First-principles data

We ran LDA on BiZnV (space group I4/mmm, No. 139) (remark: doubtful: the average over energy may be far from the value at the Fermi level itself, and can even change the other way) and found that its D(E) averaged from about 0.2 eV below to about 0.2 eV above EF is 0.737 states/eV per atom.
We ran PET-OMAD-S (machine-learned potential) on LaRuZn4 (space group F-43m) and found that its wavenumber of the lowest-lying optical phonon at the Brillouin zone centre (negative if imaginary) is 59.67 cm^-1.
When GaLiNaSbS4 (space group P2/m, No. 10) is calculated with PET-OMAD-S (machine-learned potential), the bulk elastic modulus is 48 GPa.
When In2O6BrCl (space group R3m, No. 160) is calculated with r2SCAN, the elastic stiffness c13 is 12.89 GPa, the elastic stiffness c33 is 19.35 GPa, the elastic stiffness c44 is 5.01 GPa, the isotropic Poisson ratio (VRH) is 0.331, the aggregate compressional wave velocity VP is 2.679 km s⁻¹ and the polycrystalline transverse sound velocity is 1.347 km s⁻¹.
When Sb2Te2Se (space group Immm, No. 71) is calculated with PBEsol, the wavenumber of the lowest-lying optical phonon at the Brillouin zone centre (negative if imaginary) is 30.30 cm^-1, the spectral reflectance at 589 nm is 68.88 %, the extinction coefficient κ (λ = 589 nm) is 5.017, the real refractive index (193 nm) is 1.462 and the extinction coefficient κ (λ = 193 nm) is 1.538.
When VHfO4 (space group C2/m, No. 12) (+0.8% (001) biaxial strain) is calculated with HSE06, the calculated bandgap energy is 3.10 eV.
When PbGeSi4N8 (space group Pm, No. 6) is calculated with GFN1-xTB (tight binding) (remark: doubtful), the mh* (harmonic average over directions) is 2.406 m_e.
We ran r2SCAN on tin monocarbide (SnC) (space group P63mc, No. 186) (uniaxially strained by +1.6% along [11-20]) and found that its effective mass of electrons is 0.09 m_e.
When Al3Fe5 (space group Immm, No. 71) is calculated with PBEsol, the D(E) averaged from about 0.4 eV below to about 0.4 eV above EF is 1.084 states/eV per atom, the spin polarization P close to the Fermi level is -13.75 % and the largest atomic spin magnetic moment is 2.168 Bohr magnetons.
We ran PET-OMat-S (machine-learned potential) on Ta3ZrBe8 (space group Fmmm, No. 69) and found that its bulk elastic modulus is 152 GPa.
When C16H8N2 (space group P-1, No. 2) (2 GPa) is calculated with PET-OMat-S+D3(BJ) (machine-learned potential), the wavenumber of the lowest-lying optical phonon at the Brillouin zone centre (negative if imaginary) is 80.89 cm^-1.
When GaCo4Sc5 (space group P4/mmm, No. 123) (uniaxially strained by +2.4% along [100]) is calculated with LDA, the net magnetic moment μ is 0.00 μ_B/atom.
When Ta2WS4Se2 (space group P-6m2, No. 187) (-4.5% biaxial strain parallel to (0001), zero out-of-plane strain) is calculated with HSE06+D3(BJ), the calculated bandgap energy is 0.00 eV.
When Rb6H4ClF (space group C2/m, No. 12) (cell parameters taken from K6H4ClF) is calculated with optB88-vdW, the effective mass of electrons is 0.54 m_e.
When Cr2FeSrO8 (space group P-3m1, No. 164) (uniaxially strained by -2% along [11-20]) is calculated with mTASK, the D(E) averaged from about 0.4 eV below to about 0.4 eV above EF is 0.262 states/eV per atom, the spin polarization P close to the Fermi level is -99.94 % and the largest atomic spin magnetic moment is 4.125 Bohr magnetons.
We ran PBEsol on H4MnO2Cl2 (space group C2/m) (-1.5% uniaxial strain along [001]) (remark: not the ground state) and found that its net magnetic moment μ is 0.56 μ_B/atom.
When Ti3SrO7 (space group P21/m, No. 11) (uniaxially strained by -2% along [100]) is calculated with r2SCAN, the effective mass of electrons is 1.80 m_e.
When SnGe2SeTe2 (space group Immm) is calculated with PET-OMat-S (machine-learned potential) (remark: without LO-TO splitting), the highest phonon wavenumber at q = 0 (without LO–TO splitting) is 120 cm^-1.
We ran HSE06 on Al4SrBaS4Se4 (space group C222, No. 21) and found that its E_f is -1.55 eV per atom.
We ran TM on Ni5Rh3 (space group I-4m2, No. 119) and found that its net magnetic moment μ is 0.59 μ_B/atom.
When Pt2CuAl (space group P2/m) (-2% uniaxial strain along [001]) is calculated with r2SCAN, the longest Pt bond length in the first coordination shell is 2.937 Å and the average lateral strain is 1.052 %.
We ran PBEsol on LiCN (space group Pnma) (+1.2% shear strain between [001] and [010]) and found that its E_strain is 0.027 meV/atom and its shear stress is 0.029 GPa.
We ran WC on monoclinic barium bismuth oxide (space group C2/m, No. 12) (+3% axial strain along [001] at fixed cross-section) and found that its D(E) averaged from about 0.2 eV below to about 0.2 eV above EF is 0.098 states/eV per atom, its E_strain is 9.190 meV/atom and its tension-positive uniaxial stress is 5.674 GPa.
When GaIn5P2As4 (space group P4mm, No. 99) is calculated with r2SCAN, the atomic volume is 21.7 Å³/atom.
We ran optB86b-vdW on La2FeIr4Sn3 (space group P-4m2) and found that its D(E) averaged from about 0.2 eV below to about 0.2 eV above EF is 0.706 states/eV per atom, its spin polarization P close to the Fermi level is -27.57 % and its largest atomic spin magnetic moment is 2.686 Bohr magnetons.
When VZrSi2O7 (space group C2, No. 5) (AFM, alternating (010) planes) is calculated with r2SCAN, the largest atomic spin magnetic moment is 2.624 Bohr magnetons.
When ordered Si0.375Ge0.625 (space group R3m, No. 160) is calculated with HSE06, the calculated smallest direct gap is 1.343 eV.
We ran LDA on SnTaHfTe6 (space group P3m1, No. 156) and found that its D(E) averaged from about 0.2 eV below to about 0.2 eV above EF is 0.540 states/eV per atom.
In the lab, YTaO4 (M' monoclinic, P2/c) shows a formation enthalpy of -2067 kJ/mol, or -3.571 eV/atom (powder, 298 K, oxide melt solution calorimetry with literature oxide enthalpies). We ran r2SCAN on YTaO4 (space group P21) (remark: doubtful: it includes the strain energy of another functional's geometry) and found that its E_f is -3.51 eV per atom.
When Sn6AgCo (space group R-3, No. 148) is calculated with HSE06, the calculated bandgap energy is 0.00 eV.
We ran HSE06+D3 on Al2Si4Se11 (space group P-1, No. 2) and found that its theoretical density is 3.595 g/cm3, its avg. NN distance rNN is 2.267 Å, its a is 6.449 Å, its cell parameter along the b axis is 6.517 Å and its length of lattice vector c is 12.94 Å.
When VRuCoAg (space group Pmmm) is calculated with PET-OMat-S (machine-learned potential), the E_f is 0.23 eV per atom.